Formula  Symmetry  Case  measured  Functional  Remark  Result
InGa6P7  P1  Si substituting for P (site 4 of 4), 1 in 21  -  HSE06  doubtful: it includes the strain energy of another functional's geometry  substitution energy 2.3 eV
Cs2InBr5  P4/mmm, tetragonal  -  -  PET-MAD-S 1.6 (machine-learned potential)  -  C44 4.06 GPa; Poisson's ratio ν_H in the Hill approximation 0.299; aggregate compressional wave velocity V_P 2.190 km/s; transverse sound velocity v_t of the polycrystalline aggregate 1.172 km/s; θ_D from elastic constants 113.0 K
CrMnSb2O8  Cmmm  (100) surface, 9.6 Å film  -  HSE06  not the ground state  largest atomic spin magnetic moment 3.535 Bohr magnetons
CsCl-type CoSi  Pm-3m  In substituting for Co, 12.5% In  -  r2SCAN-L  doubtful  total magnetization of the cell 2.56 Bohr magnetons
Zr2VAl3  R-3m  neutral V-on-Al antisite, 24-atom cell, from the pure elements  -  r2SCAN  -  defect formation enthalpy ΔH_f 0.9 eV
CaPd3Si2  Imm2, orthorhombic  Ge on the Si site (Ge_{Si}) (site 2 of 2), site fraction 1/12  -  HSE12  -  electronic DOS in a window of about ±0.4 eV centered on the Fermi energy 0.266 states/eV per atom
ordered Sn0.5Ge0.5Te  Cmcm, orthorhombic  -  -  rVV10  doubtful: it relaxed to a cell whose proportions differ from the given one's by over 8%  enthalpy of formation -0.1 eV/atom
WMoS2Te2  Pm, monoclinic  As on the Te site (As_{Te}) (site 2 of 4), site fraction 1/8  -  optB88-vdW  doubtful: it includes the strain energy of another functional's geometry  substitution energy 0.5 eV
(11-20) Pd2Cu7 surface  P-31m, trigonal  slab thickness = 9.0 Å  -  HSE06  -  WF 4.5 eV
(10-10) β-Be3N2 surface  -  slab thickness = 7.4 Å  -  N12-SX  -  CBM depth below vacuum 1.6 eV
scheelite-type ScVO4  I41/a  Ru substituting for Sc, 1 in 10  undoped ScVO4 (I41/amd): optical gap = 3.49 eV (77 K, lowest band of the luminescence excitation spectrum)  DD-r2SCANH  -  calculated widest band gap in the vicinity of the Fermi level 2.557 eV; calculated occupied-unoccupied gap 2.557 eV; total magnetization of the cell 1 Bohr magnetons; largest atomic spin magnetic moment 0.744 Bohr magnetons
(010) W2NiB2 surface  Immm, orthorhombic  slab thickness = 4.5 Å  -  HSE12s  doubtful  CBM depth below vacuum 4.8 eV